Simulation summary

Calculations on a vacancy of Zn next to a vacancy of Zn in InGaZnO4 [P2/m] (an ordered alloy) with HSE06 (remark: v_Zn–v_Zn(0) can rearrange into a lower defect; v_Zn–v_Zn can rearrange into a lower defect) yield a spin magnetic moment in the 0 charge state of 2 μB.
With r²SCAN, we obtain for Ag1 As1 Pt1 S2(010) [Cmc21] (Ag termination above S, from the bulk band edges) an ionization potential (IP) of 4.47 eV.
With r²SCAN, we obtain for Ge2 O7 Sr1 Zr1(100) [C2] (GeO termination above O) a filled surface-state position with respect to the VB maximum of 0.77 eV and an isotropic part of the surface stress tensor (positive for tension) of -1.3 N/m.
Calculations on Cu4 P3 Se4(101) [P-1] (CuSe termination above P) with r²SCAN yield a displacement of surface selenium atoms away from the middle of the slab of 0.22 Å and a displacement of surface copper atoms away from the middle of the slab of -1.12 Å.
With r²SCAN, we obtain for the (100) surface of BaTi2O5 [C2] (ending in O over Ba, from the bulk band edges) an electron affinity of 3.64 eV.
With r²SCAN, we obtain for copper germanium sulphide [Imm2] a ΔHf of -0.41 eV atom⁻¹. In experiments on Cu2GeS3 (Cc), the formation enthalpy is -0.369 eV per atom (by electromotive force measurements).
Calculations on a carbon-for-arsenic substitution (C(As)) in orthorhombic silicon diarsenide (Wyckoff position 4h (0.05, 0.89, 0.5), at the chemical potential limit most favourable to the defect) with r2SCAN+rVV10 with HSE06 band edges yield a formation energy with the Fermi level at midgap of 1.81 eV.
Calculations on the (001) surface of Ba3Fe2O6 [I4/mmm] (ending in O over Ba) with r2SCAN+U yield an isotropic part of the surface stress tensor (positive for tension) of 1.1 N/m.